Calculated properties

LDA gives ordered In0.75Ga0.25Sb0.25As0.75 [No. 160] ((0001) in-plane biaxial strain of -0.5%) an energy relative to the unstrained cell of 0.541 meV/atom and a mean in-plane stress, positive in tension of -0.631 GPa.
GFN1-xTB (tight binding) predicts that ordered W0.25Mo0.75S2 [No. 25] ((010) in-plane biaxial strain of +2%) (remark: doubtful: it relaxed to a cell whose proportions differ from the given one's by over 8%) has a volume of 18 Å³/atom.
PET-OMat-S (machine-learned potential) predicts that Ba2ZrSnO6 [Fm-3m] (at 4 GPa) has a volume of 15 Å³/atom.
PBEsol gives C5Hf6 [No. 12] ((001) in-plane biaxial strain of +0.8%) a volume of 14 Å³/atom.
When SnSe2 (P-3m1) is measured, the volume is 25.74 Å³/atom (diffraction). PBE predicts that SnSe2 [I-42d] has a volume of 35 Å³/atom.
TPSS gives Hf2VCN2 [P3m1] (on the lattice of Hf2ZrCN2) a density of states within about 0.2 eV of the Fermi level of 0.448 states/eV per atom.
PET-MAD-S 1.6 (machine-learned potential) predicts that ordered Sc0.5In0.5N [No. 123] (+1% [001] uniaxial strain) has a lowest optical phonon at the zone centre (negative if imaginary) of 169.0 cm⁻¹.
PBEsol gives O3VY [No. 221] a bulk modulus of 221 GPa.
PBE gives O6PbSnSr2 [No. 12] ((001) in-plane biaxial strain of +1.5%) a longest distance from Sn to its first shell of neighbours of 2.108 Å and a strain normal to the (001) plane of -1.221 %.
Experiment gives InN (P63mc) a volume of 15.39 Å³/atom (diffraction). LDA gives wurtzite InN [No. 186] a volume of 15 Å³/atom.
PBE gives L21 Co2GeZn a mean Fermi velocity of 2.835 10⁵ m/s, a spin polarisation near the Fermi level of 39.51 % and a largest spin moment on one atom of 0.208 μB.
PBEsol predicts that BaAg2S2 [P-3m1] (+1.5% biaxial strain in the (10-10) plane) has an energy relative to the unstrained cell of 3.349 meV/atom and a mean in-plane stress, positive in tension of 1.537 GPa.